DFT results

compound & symmetry & case & method & remark & result & experimental value \\
\hline
vacancy-ordered double perovskite Rb$_{2}$SnCl$_{6}$ & - & -1% axial strain in the [001] direction & G0W0+BSE & - & electron–hole binding energy of the lowest direct excitonic state 1.345 eV; index of refraction n at a wavelength of 589 nm accounting for electron-hole attraction 1.700 & unstrained Rb2SnCl6 (Fm-3m): refractive index = 1.665 (powder, at 589 nm, grain immersion in white light) \\
Ti4PtZn & P4/mmm & - & PET-OMat-S (machine-learned potential) & without LO-TO splitting & highest-frequency Γ mode without LO–TO splitting 294 cm-1 & - \\
Mg3CdO4 & C2/m & on the lattice of Mg3ZnO4 & r2SCAN meta-GGA & - & theoretical minimum direct band gap 4.079 eV & - \\
tetragonal MgIn$_{2}$Te$_{4}$ & #111 & - & PET-MAD-S 1.6 (machine-learned potential) & - & lowest optical phonon frequency at Γ (imaginary shown as negative) 46.22 cm-1 & - \\
triclinic Mg$_{4}$Pt$_{3}$AuAlGa & #1 & - & DFT (PBEsol) & - & speed of sound (longitudinal, polycrystalline) 4.225 km s⁻¹; polycrystalline shear wave velocity 2.211 km s⁻¹; Debye temperature from elastic constants 283.2 K & - \\
SrAgZn & P4/nmm & - & DFT (PBEsol) & - & lowest optical phonon frequency at Γ (imaginary shown as negative) 56.00 cm-1 & - \\
KTaO3 & Cmmm & - & PET-OMAD-S (machine-learned potential) & - & E − E(Pm$\bar{3}$m) 38.69 meV per atom & - \\
monoclinic Mg$_{2}$HfTiN$_{4}$ & #10 & - & r2SCAN meta-GGA & doubtful & CBM effective mass 0.44 m0 & - \\
tetragonal Mg$_{4}$Mn$_{4}$Si$_{3}$Ge & #107 & +0.5% axial strain in the [110] direction & HISS & not the ground state & net magnetization 1.44 Bohr magnetons per atom & - \\
monoclinic Ca$_{2}$Mg$_{2}$AgAu$_{3}$Zn$_{2}$ & #5 & - & DFT (PBEsol) & - & theoretical bandgap 0.00 eV & - \\
tetragonal BaAu$_{2}$O$_{4}$ & #88 & - & r2SCAN meta-GGA & - & cell length a 6.473 Å; lattice parameter c 10.27 Å; mass per unit volume 9.189 g/cm^3; ⟨d$_{NN}$⟩ 2.114 Å; distance from barium to the closest atom in its first coordination shell 2.763 Å; maximum first-shell Ba–neighbour separation r$_{max}$ 2.773 Å & a = 6.43 Å (single crystal, single-crystal X-ray diffraction) \\
tetragonal Cs$_{2}$MgPbS$_{4}$ & #121 & - & r²SCAN+rVV10 & - & average volume per atom 29.8 Å3/atom & - \\
BeCdHg2Te4 & P-42m & - & HSE06 hybrid DFT & - & theoretical minimum direct band gap 1.175 eV & - \\
trigonal HfNbMo$_{2}$N$_{4}$ & #156 & - & HSE06 hybrid DFT & - & theoretical bandgap 0.00 eV & - \\
tetragonal CaRuO$_{4}$ & #88 & (001) in-plane biaxial strain of +1%, no out-of-plane cell relaxation & optB88-vdW & - & net magnetization 0.00 Bohr magnetons per atom & - \\
monoclinic CsAuTeSe$_{2}$ & #15 & - & OFR2 & - & average volume per atom 32.8 Å3/atom & - \\
orthorhombic SrScAgSe$_{3}$ & #63 & - & DFT (PBEsol) & - & formation enthalpy -1.41 eV per atom & - \\
cubic SrLaZnIn & #216 & - & MACE-MPA-0 (machine-learned potential) & - & formation enthalpy -0.36 eV per atom & - \\
tetragonal FeCu$_{2}$Ga$_{4}$ & #139 & - & r2SCAN meta-GGA & doubtful: a missing or small moment may come from starting with too little spin, or none & average volume per atom 13.9 Å3/atom & - \\
monoclinic CsKPb$_{2}$O$_{3}$ & #5 & - & MACE-MPA-0+D3(BJ) (machine-learned potential) & - & average volume per atom 24.6 Å3/atom & - \\
tetragonal ScPt$_{2}$Ga & #139 & - & r2SCAN meta-GGA & - & mass per unit volume 13.26 g/cm^3; ⟨d$_{NN}$⟩ 2.792 Å; cell length a 4.062 Å; lattice parameter c 7.663 Å; Ga-site bond length averaged over the 12 nearest neighbours 2.819 Å & - \\
Mg2STe & R3m & +4.5% biaxial strain in the (0001) plane, other dimensions held & DFT (PBEsol) & - & theoretical bandgap 1.39 eV & - \\
hexagonal CaZn$_{2}$Ga$_{3}$ & #191 & - & r2SCAN meta-GGA & - & mean density of states in a window of roughly ±0.2 eV centred on E$_{F}$ 0.343 states/eV per atom; direction-averaged Drude plasma frequency 7.542 eV; ħω_p,ab 7.521 eV; free-carrier plasma energy in the c direction 7.583 eV; product of resistivity and electron mean free path, averaged over directions 10.09 10⁻¹⁶ Ω m²; resistivity–mean free path product in the basal plane 10.21 10⁻¹⁶ Ω m² & - \\
Rb2ZrClI3Br2 & Cm & - & B3PW91 & doubtful: the cell and its end members may not have kept one structure & E$_{mix}$ (ref. Rb$_{2}$ZrClBr$_{5}$ and Rb$_{2}$ZrClI$_{5}$, both I4mm) -7.304 meV per atom & - \\